HSE06 run on tetragonal Al2CoIr2FeZr2 [P-4m2, #115] finished: average volume per atom = 14.9 Å³/atom
r2SCAN run on rhombohedral In6Se3S2 [R-3m, #166] finished: average volume per atom = 25.8 Å³/atom
AM05 run on RbMg4Sb3 [P4/mmm], +0.5% uniaxial strain along [001] finished: average volume per atom = 31.2 Å³/atom
SevenNet-0+D3(BJ) (machine-learned potential) run on triclinic C6H6In2F2O4 [P-1, #2] finished: average volume per atom = 10.8 Å³/atom
PET-OMat-S (machine-learned potential) run on cubic CrCs2Br6 [Fm-3m, #225], +2% uniaxial strain along [110] finished: average volume per atom = 36.9 Å³/atom
SevenNet-l3i5+D3(BJ) (machine-learned potential) run on monoclinic C3H8ClNO4 [P21/c, #14] finished: average volume per atom = 8.9 Å³/atom [experiment: volume 9.71 Å³/atom (293 K, diffraction)]
optPBE-vdW run on cubic VCsI6 [F-43m, #216] finished: average volume per atom = 45.0 Å³/atom
r2SCAN run on triclinic CaSrTeO5 [P1, #1] finished: average volume per atom = 15.8 Å³/atom
SevenNet-0 (machine-learned potential) run on cubic Rh3Cr [Pm-3m, #221], +1.2% uniaxial strain along [111] finished: average volume per atom = 13.9 Å³/atom
PBEsol run on Mg2Ta2O7 [C2/m] finished: average volume per atom = 13.5 Å³/atom
r²SCAN+rVV10 run on orthorhombic Sn3Pd2Ni6Sb [Pmm2, #25], -0.5% uniaxial strain along [001] finished: average volume per atom = 15.9 Å³/atom
r²SCAN+rVV10 run on orthorhombic Co3MoW2 [Pmm2, #25], at 6 GPa finished: average volume per atom = 12.6 Å³/atom
PBEsol run on Ru3CoAl4 [Cmmm] finished: average volume per atom = 12.8 Å³/atom
r2SCAN run on HfGeO4 [I41/amd] finished: average volume per atom = 11.6 Å³/atom [experiment: HfGeO4 (I41/a): volume 10.34 Å³/atom (diffraction)]
r²SCAN+D4 run on rhombohedral In4Te2SeS [R3m, #160], +2.25% biaxial strain in the (0001) plane finished: average volume per atom = 32.7 Å³/atom
SevenNet-0 (machine-learned potential) run on trigonal Zn5PbTe6 [P3m1, #156] finished: average volume per atom = 31.9 Å³/atom
MACE-MPA-0 (machine-learned potential) run on Zr2NiAu [Pmc21] finished: average volume per atom = 18.8 Å³/atom
SOGGA run on rhombohedral GaZnCu2Y4 [R-3m, #166] finished: average volume per atom = 21.0 Å³/atom
r2SCAN run on Lu2Si2O7 [C2/m], at 1.5 GPa finished: average volume per atom = 12.4 Å³/atom [experiment: Lu2Si2O7 (C2/m) at ambient pressure: volume 12.51 Å³/atom (293 K, diffraction)]
PBEsol run on tetragonal Pd7V [I4/mmm, #139], +3% biaxial strain in the (110) plane finished: average volume per atom = 14.8 Å³/atom
PET-OMat-S (machine-learned potential) run on tetragonal Nb2TiSi2 [P4/mbm, #127], -2.25% biaxial strain in the (001) plane finished: average volume per atom = 15.3 Å³/atom
r2SCAN run on orthorhombic Al3N2As [Cmc21, #36], +2.25% biaxial strain in the (001) plane finished: average volume per atom = 13.8 Å³/atom
LDA run on rhombohedral Ga3Zn3Ag2 [R32, #155] finished: average volume per atom = 15.2 Å³/atom
r2SCAN run on rhombohedral Pb2ZnFeO6 [R3, #146], +3% uniaxial strain along [0001] finished: average volume per atom = 12.7 Å³/atom
PET-OMAD-S (machine-learned potential) run on orthorhombic MoV2S8 [Cmm2, #35] finished: average volume per atom = 26.2 Å³/atom
HSE06 run on SrIn2SnO6 [R-3] finished: average volume per atom = 15.6 Å³/atom
r2SCAN run on CoRh3Bi4P4 [P1], -2% biaxial strain in the (100) plane finished: average volume per atom = 18.7 Å³/atom
HISS+SOC run on TaRu2Al2Ge [I4/mmm] finished: average volume per atom = 14.0 Å³/atom
PBEsol run on V6CrMn [Cmmm] finished: average volume per atom = 12.3 Å³/atom
PBEsol run on AlCrNi2C [P4/mmm] finished: average volume per atom = 10.6 Å³/atom
rVV10 run on triclinic C12H18Cd2Cl4N6Se2 [P-1, #2] finished: average volume per atom = 12.2 Å³/atom
SG4 run on orthorhombic RhB2 [Pmmn, #59] finished: average volume per atom = 9.0 Å³/atom